Computed values

Crystal & Symmetry & System & Theory & Remark & Result & measured \\
\hline
LiOsCl$_6$ & C2/m & - & r2SCAN+rVV10 & - & absolute value of the nuclear quadrupole coupling constant of osmium 117 MHz; highest nuclear quadrupole resonance frequency of osmium 59.7 MHz & - \\
Fm-3m MgSe(100) on Pm-3m K3AuO(100) & - & - & r2SCAN+rVV10 with HSE06 band edges & - & E$_v$(film) - E$_v$(substrate) 1.43 eV; E$_c$(film) - E$_c$(substrate) 2.56 eV & - \\
BaFe$_2$O(BO$_3$)$_2$ & R32 & - & r2SCAN + spin-orbit coupling & - & orbital magnetic moment of iron with spins along [0.08 0.15 1] 0.013 μ_B; m$_{orb}$(Fe) for M ∥ a 0.015 μ_B & - \\
CuAu-ordered CuInS$_2$ & P$\bar{4}$m2 & In-on-S antisite (In$_\text{S}$) & HSE & - & zero-phonon line (ZPL) for hole capture at q = 0 0.83 eV; Franck–Condon shift for hole capture at charge 0 0.28 eV; mean phonon energy of the q → q + 1 hole-capture transition with q = 0 19 meV; S (Huang–Rhys, lower bound) for h⁺ capture at q = 0 14.6; classical activation energy for non-radiative capture of a hole by the defect with charge 0 0.27 eV; vertical emission energy for radiative hole capture by the 0 state 0.55 eV & - \\
La2Ag2Au & Amm2 & - & r²SCAN & - & EFG V$_{zz}$ (Au) 25.7 ×10²¹ V/m²; gold electric field gradient (EFG) asymmetry parameter 0.85; absolute value of the nuclear quadrupole coupling constant of gold 340 MHz; highest nuclear quadrupole resonance frequency of gold 189 MHz & - \\
aragonite-type SrCO$_3$ & - & calculated at 600 K & r²SCAN & - & phonon thermal conductivity for a grain size of 100 nm 1.8 W m⁻¹ K⁻¹; heat-capacity-weighted phonon–phonon linewidth in per cent of frequency 3.9 & - \\
Y2NbIr4Ga3 & P-4m2 & - & r²SCAN & - & second-order elastic constant C$_{44}$ 18.6 GPa & - \\
Sc6AuIn5 & Cmmm & - & r²SCAN & - & EFG V$_{zz}$ (Au) -12.5 ×10²¹ V/m²; gold electric field gradient (EFG) asymmetry parameter 0.04; absolute value of the nuclear quadrupole coupling constant of gold 165 MHz; highest nuclear quadrupole resonance frequency of gold 82.6 MHz & - \\
ordered PbZr$_{0.5}$Ti$_{0.5}$O$_3$ & P4mm & O-site vacancy (V$_\text{O}$), Wyckoff position 4d (0.26, 0.26, 0.35) & DD-RSH-CAM & further charges may be stable & E$_c$ − ε(1+/0) 0.17 eV & - \\
Nb2Co3Ir3 & P-6m2 & - & r²SCAN & - & absolute value of the nuclear quadrupole coupling constant of iridium 192 MHz; highest nuclear quadrupole resonance frequency of iridium 95.8 MHz & - \\
Ag4(SO4)Te & P213 & holes & HSE06 + spin-orbit coupling & The holes are so heavy that they may hop rather than move in bands, which the calculation assumes & (S²σ/τ)_max at T = 300 K 7.6 ×10¹⁰ W/(m K² s) & - \\
AuIrS2 & C2/c & 193Ir Mössbauer spectrum & r²SCAN & - & QS(Ir) 3.47 mm/s; EFG V$_{zz}$ (Ir) 20.7 ×10²¹ V/m²; iridium electric field gradient (EFG) asymmetry parameter 0.74 & - \\
Sc2IrGe & P21/m & - & r²SCAN & - & EFG V$_{zz}$ (Ir) 34.8 ×10²¹ V/m²; iridium electric field gradient (EFG) asymmetry parameter 0.29; absolute value of the nuclear quadrupole coupling constant of iridium 687 MHz; highest nuclear quadrupole resonance frequency of iridium 348 MHz & - \\
BaFeF$_6$ & I4/mmm & - & r2SCAN + spin-orbit coupling & - & magnetocrystalline anisotropy constant -1.00 MJ/m³; magnetic anisotropy energy (MAE) -1.1 meV per magnetic atom & - \\
BaGe$_4$O$_9$ & P321 & As substitutional on Ge (As$_\text{Ge}$), Wyckoff site 6g, x = 0.15, y = 0.66, z = 0.59, growth conditions minimizing the defect's E$_{form}$ & r2SCAN with HSE06 band edges & The perfect crystal gains by a distortion that a defect or a carrier set off in another calculation, so it is probably unstable at 0 K, and these numbers are for the undistorted form & defect formation energy with E$_F$ halfway between the VBM and CBM -0.02 eV & - \\
EuGa4 & I4/mmm & - & r2SCAN+U & - & T$_{CW}$ -13 K & Curie-Weiss temperature 0.5 K (give or take 0.1, along c, by magnetic susceptibility, on a single crystal) \\
CrTi5(PO4)6 & P1 & - & r2SCAN+U shifted to the HSE06 gap & - & refractive index at a wavelength of 589 nm 1.25 & - \\
CuSc5Se8 & F-43m & - & r²SCAN & - & m*$_{pol}$ (electron) 0.87 mₑ & - \\
FePt5Cu2 & I4/mmm & - & r2SCAN + spin-orbit coupling & - & Fe orbital magnetic moment (spin quantization axis along c) 0.064 μ_B; Cu orbital magnetic moment (spin quantization axis along c) -0.005 μ_B; Fe orbital magnetic moment (spin quantization axis along [110]) 0.067 μ_B; Cu orbital magnetic moment (spin quantization axis along [110]) -0.011 μ_B & - \\
Ac$_4$Ir$_2$Se & R$\bar{3}$m & 193Ir Mössbauer parameters & r2SCAN+rVV10 & - & QS(Ir) -0.43 mm/s; EFG V$_{zz}$ (Ir) -2.77 ×10²¹ V/m²; iridium electric field gradient (EFG) asymmetry parameter 0.00 & - \\
MgHfCoPt & F$\bar{4}$3m & - & r2SCAN + spin-orbit coupling & - & m$_{orb}$(Pt) for M ∥ a 0.008 μ_B & - \\
KTeF6 & R-3m & - & HSE & - & theoretical E$_g$ (direct) 1.57 eV; bandgap calculated with spin–orbit coupling (SOC) 1.56 eV & - \\
TiCoPtGa & F$\bar{4}$3m & - & r²SCAN & - & Curie point temperature 85 K; magnetic ordering temperature in the mean-field approximation 89 K; T$_{CW}$ 89 K; bandwidth of the spin-wave dispersion 27 meV; spin wave stiffness parameter D$_{sw}$ 190 meV Å²; exchange stiffness 2.7 pJ/m & - \\
MnGaSe$_3$ & Cmc2$_1$ & - & r2SCAN+rVV10 & - & root mean square displacement (RMSD) of Mn along the crystallographic a axis at 298 K 0.107 Å; root mean square displacement (RMSD) of Mn along the crystallographic b axis at 298 K 0.112 Å; root mean square atomic displacement (Mn, ∥ c, 298 K) 0.098 Å; root mean square displacement (RMSD) of Ga along the crystallographic a axis at 298 K 0.105 Å; root mean square displacement (RMSD) of Ga along the crystallographic b axis at 298 K 0.130 Å; root mean square atomic displacement (Ga, ∥ c, 298 K) 0.098 Å & - \\
Li5CrCl8 & Cmmm & - & r2SCAN + spin-orbit coupling & - & m$_{orb}$(Cr) for M ∥ a -0.016 μ_B; μ$_{orb}$ of Cr (spins ∥ b) -0.015 μ_B & - \\
pyrochlore Tm$_2$Ti$_2$O$_7$ & - & Ti self-interstitial (Ti$_\text{i}$), at the allowed chemical potentials that minimize its formation energy & r2SCAN with HSE06 band edges & - & E$_f$(q = +1, E$_F$ = E$_{VBM}$) 1.34 eV & - \\
Ba2VN3 & Cmce & V vacancy, in the growth that favours it most & r2SCAN with HSE06 band edges & further charges may be stable & E$_f$(q = -1, E$_F$ = E$_{VBM}$) 4.86 eV & - \\
CoPtGe & P21/m & - & r²SCAN & - & cobalt electric field gradient (EFG) asymmetry parameter 0.25; EFG V$_{zz}$ (Pt) -16.5 ×10²¹ V/m²; platinum electric field gradient (EFG) asymmetry parameter 0.04 & - \\
OsTc$_2$O$_8$ & P$\bar{3}$m1 & 189Os Mössbauer parameters & r2SCAN+rVV10 & - & Os Mössbauer quadrupole coupling constant e²qQ -2.51 mm/s; EFG V$_{zz}$ (Os) -3.52 ×10²¹ V/m²; osmium electric field gradient (EFG) asymmetry parameter 0.00 & - \\
Ca2CuIrN2 & Pmmm & - & r²SCAN & - & EFG V$_{zz}$ (Ir) -64.1 ×10²¹ V/m²; iridium electric field gradient (EFG) asymmetry parameter 0.09; absolute value of the nuclear quadrupole coupling constant of iridium 1264 MHz; highest nuclear quadrupole resonance frequency of iridium 633 MHz & - \\
La3Ni2O6 & I4/mmm & - & r2SCAN+U & - & average volume of lanthanum atoms by Bader partitioning 17.8 Å3; average volume of nickel atoms by Bader partitioning 12.0 Å3; average volume of oxygen atoms by Bader partitioning 12.9 Å3 & - \\
Sc3TiCo2 & Cmcm & - & r²SCAN & - & mean spins by Hirshfeld partitioning (Co) 0.39 μB & - \\